{"compound": "monoclinic CaLaPdZn2", "space_group": "#5", "method": "PET-OMAD-S (machine-learned potential)", "highest zone-center phonon frequency of the computed cell [cm⁻¹]": 227.4, "E_mix (ref. Ca2PdZn2 and La2PdZn2, both Immm) [meV atom⁻¹]": 35.28}
{"compound": "tetragonal AgCuTiZr", "space_group": "#99", "method": "PET-OMat-S (machine-learned potential)", "highest zone-center phonon frequency of the computed cell [cm⁻¹]": 257.1, "E_mix (ref. Ti2AgCu and Zr2AgCu, both P4mm) [meV atom⁻¹]": 17.50}
{"compound": "CuAu-type CuInTe2", "method": "SevenNet-l3i5 (machine-learned potential)", "highest zone-center phonon frequency of the computed cell [cm⁻¹]": 166.4}
{"compound": "monoclinic Al2In2NP3", "space_group": "#8", "method": "DFT (PBEsol)", "highest zone-center phonon frequency of the computed cell [cm⁻¹]": 479.1, "E_mix (ref. In4NP3 and Al4NP3, both Cm) [meV atom⁻¹]": 46.42}
{"compound": "tetragonal Au3SbSe4", "space_group": "#121", "method": "PET-OMat-S (machine-learned potential)", "highest zone-center phonon frequency of the computed cell [cm⁻¹]": 161.9}
{"compound": "SrCaSn2Te2S2", "space_group": "P2/m", "method": "DFT (PBEsol)", "highest zone-center phonon frequency of the computed cell [cm⁻¹]": 226.9, "hole effective mass mh* harmonically averaged over directions [m0]": 0.274}
{"compound": "monoclinic AgAuO4Sr2", "space_group": "#12", "method": "r2SCAN+D4", "highest zone-center phonon frequency of the computed cell [cm⁻¹]": 554.2, "E_mix (ref. SrAuO2 and SrAgO2, both C2/m) [meV atom⁻¹]": 26.20}
{"compound": "tetragonal Br4LiNaRb2", "space_group": "#99", "method": "PET-MAD-S 1.6 (machine-learned potential)", "highest zone-center phonon frequency of the computed cell [cm⁻¹]": 342.9}
{"compound": "tetragonal AgCuNb3", "space_group": "#107", "method": "PET-OMat-S (machine-learned potential)", "highest zone-center phonon frequency of the computed cell [cm⁻¹]": 237.6, "E_mix (ref. Nb3Cu2 and Nb3Ag2, both I4/mmm) [meV atom⁻¹]": 8.427}
{"compound": "monoclinic HgMg2S3", "space_group": "#8", "method": "r2SCAN meta-GGA", "highest zone-center phonon frequency of the computed cell [cm⁻¹]": 363.6}
{"compound": "tetragonal LaOF", "space_group": "P4/nmm", "method": "r2SCAN meta-GGA", "highest zone-center phonon frequency of the computed cell [cm⁻¹]": 536.9}
{"compound": "triclinic Ba2SSe7Sr2Ti2", "space_group": "#1", "method": "HSE06 hybrid DFT", "highest zone-center phonon frequency of the computed cell [cm⁻¹]": 446.6, "E_mix (ref. BaSrTiS4 and BaSrTiSe4, both P21/m) [meV atom⁻¹]": -1.637}
{"compound": "cubic AlSb (aluminum antimonide)", "space_group": "#205", "method": "PET-OMAD-S+D3(BJ) (machine-learned potential)", "highest zone-center phonon frequency of the computed cell [cm⁻¹]": 310.8}
{"compound": "monoclinic In2SSeTe", "space_group": "#9", "method": "DFT (PBEsol)", "highest zone-center phonon frequency of the computed cell [cm⁻¹]": 324.4, "E_mix (ref. In2STe2 and In2SSe2, both Imm2) [meV atom⁻¹]": 2.316}
{"compound": "monoclinic Ge3Si5", "space_group": "#8", "method": "PET-MAD-S 1.6 (machine-learned potential)", "highest zone-center phonon frequency of the computed cell [cm⁻¹]": 474.4, "alloy formation energy referenced to the P63/mmc phases of silicon and germanium [meV atom⁻¹]": 5.799}
{"compound": "orthorhombic GaInS3", "space_group": "#36", "method": "rVV10", "highest zone-center phonon frequency of the computed cell [cm⁻¹]": 359.9}
{"compound": "orthorhombic Cd2SSe", "space_group": "#65", "method": "r2SCAN meta-GGA", "highest zone-center phonon frequency of the computed cell [cm⁻¹]": 293.3, "E_mix (ref. CdS and CdSe, both P42/mnm) [meV atom⁻¹]": 2.545}
{"compound": "CuCrO2", "space_group": "Cmcm", "system": "at 3 GPa", "method": "r2SCAN meta-GGA", "highest zone-center phonon frequency of the computed cell [cm⁻¹]": 757.2, "maximum atom-resolved spin moment [Bohr magnetons]": 2.537, "experiment": "CuCrO2 (R-3m): ordered moment 2.8 μB (for Cr, give or take 0.2, the largest moment of an elliptical helix, at 5 K, by neutron diffraction, on a single crystal)"}
{"compound": "H2Pb2SOI2", "space_group": "Cm", "method": "rVV10", "highest zone-center phonon frequency of the computed cell [cm⁻¹]": 3558}
{"compound": "V2Ir3In", "space_group": "P4/mmm", "method": "PET-OMat-S (machine-learned potential)", "highest zone-center phonon frequency of the computed cell [cm⁻¹]": 292.9}
{"compound": "monoclinic As3In4P", "space_group": "#8", "method": "DFT (PBEsol)", "highest zone-center phonon frequency of the computed cell [cm⁻¹]": 298.7}
{"compound": "monoclinic Br2F2PbSn", "space_group": "#6", "method": "DFT-LDA", "highest zone-center phonon frequency of the computed cell [cm⁻¹]": 352.3}
{"compound": "Bi2Se2BrCl", "space_group": "Pm", "method": "HSE06+D3(BJ)", "highest zone-center phonon frequency of the computed cell [cm⁻¹]": 193.9}
{"compound": "orthorhombic AgNb4Pd", "space_group": "#65", "method": "MACE-MPA-0 (machine-learned potential)", "highest zone-center phonon frequency of the computed cell [cm⁻¹]": 194.1, "E_mix (ref. Nb2Pd and Nb2Ag, both Fmmm) [meV atom⁻¹]": 11.47}